Formula & Space group & Case & experiment & Method & Remark & Volume per atom [Å³ per atom] \\
\hline
AgFeHf2F11 & C2/m & - & - & PBE+U & - & 15.3 \\
GaIn6P7 & R3m & -2.4% biaxial strain in the (0001) plane & - & DFT (PBEsol) & - & 23.8 \\
layered LiCoO2 & R-3m & ε_[0001] = +1.5%, uniaxial & unstrained LiCoO2 (R-3m): volume = 8.06 Å³/atom (diffraction) & revPBE & - & 8.6 \\
Y2InGaO6 & P-3m1 & - & - & vdW-DF-C09 & - & 14.2 \\
SnZn3Se3Te & Pm & - & - & rVV10 & - & 27.6 \\
MgZn2O3 & Imm2 & ε_[001] = -2.4%, uniaxial & - & SevenNet-0 (machine-learned potential) & - & 12.3 \\
D0c Pt3Al & - & - & - & MEAM (force field) & doubtful & 14.5 \\
BaCaCu4O4 & I-4m2 & - & - & MACE-MPA-0+D3(BJ) (machine-learned potential) & - & 14.9 \\
HfTiN2 & C2/m & - & - & r2SCAN meta-GGA & - & 10.6 \\
RuCoPdNi & Pmmm & -3% biaxial strain in the (001) plane & - & PET-OMat-S (machine-learned potential) & - & 12.5 \\
Sn6SiC5 & Cm & at p = 6 GPa & - & r2SCAN meta-GGA & - & 16.4 \\
TaPd5 & F-43m & - & - & DFT (PBEsol) & - & 15.3 \\
GaAlB2N4 & Cm & ε_[001] = -1.5%, uniaxial & - & MACE-MPA-0 (machine-learned potential) & - & 8.3 \\
AlBNAs & P-6m2 & - & - & PET-MAD-S 1.6+D3(BJ) (machine-learned potential) & - & 15.9 \\
GaAlN2 & P3m1 & under biaxial strain of +2.25% in the (0001) plane & - & DFT (PBE) & - & 11.6 \\
FeMnNi & Fmm2 & -1% uniaxial strain along [100] & - & PET-OMat-S (machine-learned potential) & - & 11.3 \\
Co4Al3Fe & P4/mmm & P4/mmm order with 33% unlike pairs & - & SevenNet-0 (machine-learned potential) & - & 11.7 \\
Cd2SSe & R-3m & - & - & DFT (PBEsol) & - & 21.0 \\
Pd3Ag3Sn2 & Pmm2 & under biaxial strain of +3% in the (001) plane & - & MACE-MPA-0 (machine-learned potential) & - & 18.2 \\
TiRuAs & P-62m & at p = 2 GPa & - & PET-MAD-S 1.6 (machine-learned potential) & - & 14.7 \\
rock-salt LaAs & Fm-3m & ε_[110] = +1.5%, uniaxial & unstrained LaAs (Fm-3m): volume = 28.72 Å³/atom (diffraction) & PBE+D3(BJ) & - & 28.9 \\
TiW & Cmmm & - & - & DFT (PBEsol) & - & 15.6 \\
PbGe & I-4m2 & - & - & MACE-MPA-0 (machine-learned potential) & - & 26.2 \\
Ga3AsSb2 & Cm & ordered variant in Cm & - & PET-MAD-S 1.6 (machine-learned potential) & - & 26.7 \\